Computed values

formula & space group & case & expt. & method & remark & result \\
\hline
SnSi2GeO8 & P-4m2, #115 & 1:1 superlattice & - & LDA & - & ΔEf -2.12 eV per atom \\
PbHfO3 & P4mm & - & PbHfO3 (perovskite, Pbam): band gap = 3.4 eV (optical measurement) & HSE06@PBE & - & theoretical band gap Eg 3.27 eV \\
ZrTaCP & P4/mmm, #123 & - & - & MACE-MPA-0 (machine-learned potential) & - & elastic constant C44 67.26 GPa; highest Γ-point phonon frequency of the simulation cell 454.6 cm-1; VRH Poisson's ratio 0.268; longitudinal sound velocity vl (polycrystalline) 5.832 km s⁻¹; polycrystalline transverse sound velocity 3.284 km s⁻¹; Debye temperature derived from elastic moduli 446.2 K \\
Ta2ZrNbSi3Ge & Pm, #6 & 2:2 superlattice & - & LDA & doubtful: it includes the strain energy of another functional's geometry & ΔEf -0.38 eV per atom \\
SnBiSbS4 & - & freestanding sheet & - & r2SCAN & doubtful: it includes the strain energy of another functional's geometry & ΔEf -0.35 eV per atom \\
InBN2 & P3m1, #156 & - & - & PBEsol & - & calculated density 6.143 g/cc; mean distance to the closest neighbouring atom 1.702 Å; lattice parameter along the a axis 3.040 Å; lattice constant c 5.189 Å; mean separation ⟨d⟩ between indium and its 4 closest neighbors 2.077 Å \\
TaWGeSi3 & Cm & - & - & MS2 & - & near-Fermi-level density of states (DOS, window half-width ≈ 0.4 eV) 0.239 states/eV per atom \\
Zn4TeSSe2 & P3m1, #156 & 2:2 superlattice & - & r2SCAN & - & ΔEf -0.77 eV per atom \\